DFT results

| Compound | Symmetry | Case | expt. | Method | Result |
|---|---|---|---|---|---|
| Li2GeSe2Te | Imm2 | biaxial ε∥ = +1.5%, (001) plane | - | DFT (r2SCAN) | static dielectric constant 8.4 |
| Ti3C2Ge | P63/mmc | +1.6% biaxial strain in the (0001) plane, other dimensions held | unstrained Ti3C2Ge (312 MAX phase, P63/mmc): resistivity 28 μΩ cm (300 K); unstrained Ti3C2Ge (P63/mmc): resistivity 28.6 μΩ cm (ceramic) | DFT (r2SCAN) | basal-plane ρe-ph at 300 K 17.21 uOhm cm; phonon contribution to the c-axis resistivity at 300 K 23.93 uOhm cm; λ 0.289; electronic mean free path at T = 300 K 8.872 nm |
| La8Se3S9 | Pm | - | - | DFT-PBEsol | enthalpy of formation -2.20 eV/atom |
| InB4P5 | Imm2 | - | - | OFR2 | V/N 13.8 Å³ per atom |
| intermetallic Co2AgSn4 | R-3m | - | - | MACE-MPA-0 (machine-learned potential) | incompressibility 84 GPa |
| tricopper silicide | Pm-3m | - | - | WC | mean density of states in a window of roughly ±0.2 eV centred on EF 0.292 states/eV per atom; average electron speed at the Fermi level 9.645 10⁵ m/s |
| Ca4AsSeSCl | I-4m2 | - | - | DFT (r2SCAN) | a-axis length 5.834 Å; c-axis lattice parameter 11.85 Å; ρ_calc 3.144 g/cm3; mean nearest-neighbour (NN) spacing 2.872 Å; shortest Se–neighbor distance in the first coordination shell 2.920 Å; maximum first-shell bond length around selenium 3.036 Å |
| ZrSSe | Pmn2_1 | in the TiSSe lattice | unstrained ZrSSe (alloy, P-3m1): band gap 1.32 eV (optical absorption) | rVV10 | calculated energy band gap 0.00 eV |
| silver copper lead telluride (Ag2CuPbTe4) | I-42m | - | - | DFT (r2SCAN) | enthalpy of formation -0.11 eV/atom |
| ordered In0.5Ga0.25Al0.25Sb | I-4 | - | - | DFT (r2SCAN) | V/N 32.0 Å³ per atom |
| ordered Hf0.5Ti0.5S1.5Se0.5 | Cm | - | - | r2SCAN+rVV10 | calculated smallest valence-to-conduction band gap at the same k-point 0.399 eV |
| molybdenum triselenide | Imma | - | - | DFT (r2SCAN) | mean density of states in a window of roughly ±0.4 eV centred on EF 0.654 states/eV per atom; maximum phonon frequency at Γ (simulation cell) 273.9 cm⁻¹ |
| lanthanum aluminum telluride (LaAlTe2) | Pm | - | - | DFT (r2SCAN) | V/N 29.8 Å³ per atom |
| ordered Si0.75Ge0.25O2 | Pmmm | - | - | MS1 | V/N 8.2 Å³ per atom |
| calcium aluminum silicide (Ca2AlSi) | Amm2 | - | - | DFT-PBEsol | electron-phonon resistivity at 300 K 37.1 uOhm cm |
| CdSnO3 | R3c | - | - | TM | enthalpy of formation -1.59 eV/atom |